Compound & Space group & System & Method & Remark & Result & lab value \\
\hline
rutile (TiO2) & - & +1.5% biaxial strain parallel to (001) & GFN1-xTB (tight binding) & - & E_strain 2.884 meV atom⁻¹; average in-plane stress (σxx + σyy)/2 (tensile > 0) 3.228 GPa & - \\
2H-Ge & - & [1-100], [0001] shear strain component = +1.5% & WC & - & theoretical energy band gap 0.0 eV & - \\
tetragonal WSi2 & - & -3.6% biaxial strain parallel to (001) & PBE & without LO-TO splitting & ω_max(Γ) 435 1/cm & WSi2 (I4/mmm): highest zone-centre phonon = 450 cm⁻¹ (film, Raman scattering) \\
Mg1 Pb1 Pt1 & Imma, no. 74 & - & LDA & - & theoretical density 11.95 g/cm^3; avg. NN distance rNN 2.743 Å; lattice constant a 5.574 Å; b lattice parameter 6.115 Å; lattice constant c 6.956 Å; mean Mg-site bond distance (CN = 12) 3.023 Å & - \\
C2 Ge1 Si3 & P3m1, no. 156 & - & PBEsol & - & lattice constant a 3.073 Å; lattice constant c 19.05 Å; theoretical density 3.857 g/cm^3; avg. NN distance rNN 2.052 Å & - \\
Al2 As1 Sb1 & P3m1, no. 156 & - & PBEsol & - & c33 126.4 GPa; c44 25.71 GPa & - \\
B2 PdCu & - & - & rVV10 & - & mean Fermi speed 3.729 10⁵ m/s & - \\
B32 LiIn & - & - & AM05 & - & DOS within ~0.2 eV of EF 0.196 states/eV per atom; mean Fermi speed 6.209 10⁵ m/s & - \\
tetragonal WB & - & uniaxially strained by -1% along [110] & r2SCAN & - & ⟨ε⊥⟩ 0.230 % & - \\
S6 Se1 Sn2 Ta1 Te1 V1 & P3m1, no. 156 & +0.8% biaxial strain parallel to (0001) & r2SCAN & - & DOS within ~0.4 eV of EF 0.336 states/eV per atom; spin polarisation near the Fermi level 34.93 %; maximum local spin moment 1.424 μ_B & - \\
CaSnO3 & R-3 & +0.5% uniaxial strain along [0001] & rigid-ion Morse (force field) & - & E_strain 0.147 meV atom⁻¹; uniaxial stress (tension positive) 0.687 GPa & - \\
Co2 Si1 & Fm-3m, no. 225 & ISPIN = 1 & LDA & - & theoretical energy band gap 0.0 eV & Co2 Si1 (Pnma): band gap = 0 eV (metallic, no gap) \\
alpha-CsPbBr3 & - & under 0.5 GPa pressure & revPBE & - & theoretical direct band gap 1.855 eV & - \\
TiSnS4 & P-3m1 & -1.6% biaxial strain in the (0001) plane & LDA & - & min. optical phonon freq. at Γ (imag. as negative) 34.77 1/cm & - \\
B5 In3 N8 & P3m1, no. 156 & - & r2SCAN+D3(BJ)+SOC & - & DOS within ~0.4 eV of EF 0.238 states/eV per atom & - \\
CdMgTe2 & P3m1 & +0.8% biaxial strain in the (0001) plane & PBEsol & - & hole eff. mass (directional harmonic avg.) 0.396 m_0; E_strain 0.801 meV atom⁻¹; average in-plane stress (σxx + σyy)/2 (tensile > 0) 0.526 GPa & - \\